When NbRhCoAg intermetallic (Pmmm, no. 47) is calculated with MACE-MPA-0 (machine-learned potential), the volume per atom is 14.8 Å³/atom.
We ran PBE+D3(BJ) on AsSbSTe2 (R3m, no. 160) and found that its volume per atom is 26.5 Å³/atom.
We ran SevenNet-l3i5 (machine-learned potential) on ZrPt3Si4 (zirconium platinum silicide) (Pm, no. 6) ((001) biaxial strain, ε = +3%) and found that its volume per atom is 16.7 Å³/atom.
We ran MACE-MPA-0 (machine-learned potential) on TiCo4Al intermetallic (F-43m, no. 216) and found that its volume per atom is 12.1 Å³/atom.
We ran LDA on ordered W0.5Mo0.5Se2 (P-6m2, no. 187) ((0001) biaxial strain, ε = +2.4%) and found that its volume per atom is 20.1 Å³/atom.
When InScY4N6 (P-6m2) is calculated with MACE-MPA-0 (machine-learned potential), the volume per atom is 16.3 Å³/atom.
When Al5P2As3 (R3m) (-1% biaxial strain in the (0001) plane) is calculated with r2SCAN, the volume per atom is 21.5 Å³/atom.
We ran PET-OMat-S+D3(BJ) (machine-learned potential) on ScTaCl8 (P2) (-1% biaxial strain in the (001) plane) and found that its volume per atom is 26.0 Å³/atom.
When AgPt7 (Fm-3m) is calculated with PET-OMat-S (machine-learned potential), the volume per atom is 15.7 Å³/atom.
Measurements on Ta2O5 (Pmmm) find a volume of 12.73 Å³/atom (diffraction). We ran MACE-MPA-0 (machine-learned potential) on Ta2O5 (I4/mmm) and found that its volume per atom is 19.0 Å³/atom.
Experimentally, unstrained CdCl2 (R-3m) has a volume of 24.94 Å³/atom (diffraction). We ran PBE+D3(BJ) on CdCl2 (cadmium chloride) (R-3m, no. 166) (uniaxial strain ε = -1.5% along [1-100]) and found that its volume per atom is 24.9 Å³/atom.
When ZrTa4C5 (C2/m) (-2.4% biaxial strain in the (001) plane) is calculated with PET-OMat-S (machine-learned potential), the volume per atom is 11.2 Å³/atom.
In the lab, MgO (Fm-3m) shows a volume of 9.35 Å³/atom (300 K, diffraction). When wurtzite MgO (P63mc, no. 186) is calculated with r2SCAN+D4, the volume per atom is 11.7 Å³/atom.
We ran PBEsol on Hf2GeSiO8 (C2/m, no. 12) and found that its volume per atom is 10.5 Å³/atom.
In the lab, InN (P63mc) shows a volume of 15.39 Å³/atom (diffraction). When rocksalt InN (Fm-3m, no. 225) is calculated with PBEsol, the volume per atom is 12.6 Å³/atom.
We ran Tersoff (force field) on ordered Ge0.2Si0.8 (C2/m, no. 12) (uniaxial strain ε = +3% along [010]) and found that its volume per atom is 20.8 Å³/atom.
When AlB3N4 (Pm, no. 6) (uniaxial strain ε = +1% along [100]) is calculated with GFN1-xTB (tight binding), the volume per atom is 8.1 Å³/atom.
As measured, CuSe (P63/mmc) has a volume of 19.31 Å³/atom (diffraction). We ran r2SCAN+D3(BJ) on CuSe (copper selenide) (P4/nmm, no. 129) and found that its volume per atom is 18.6 Å³/atom.
When In3GaSe2S2 (P3m1) (+3% biaxial strain in the (0001) plane) is calculated with PBE+D3(BJ), the volume per atom is 27.3 Å³/atom.
We ran PBEsol on ZrHfO4 (C2) and found that its volume per atom is 30.2 Å³/atom.
As measured, unstrained Bi (R-3m) has a volume of 35.38 Å³/atom (diffraction). When rhombohedral Bi (R-3m, no. 166) (uniaxial strain ε = -1.5% along [1-100]) is calculated with PBEsol, the volume per atom is 34.2 Å³/atom.
When AlB5N3P3 (Amm2, no. 38) is calculated with GFN1-xTB (tight binding) (remark: doubtful: it relaxed to a cell whose proportions differ from the given one's by over 8%), the volume per atom is 13.2 Å³/atom.
When ordered Ta0.5Nb0.5P (Pc, no. 7) (ordering with Pc symmetry, 38% of pairs unlike) is calculated with PET-OMAD-S (machine-learned potential), the volume per atom is 15.5 Å³/atom.
We ran rev-vdW-DF2 on HfSSe (P3m1, no. 156) ((0001) biaxial strain, ε = +0.5%) and found that its volume per atom is 23.3 Å³/atom.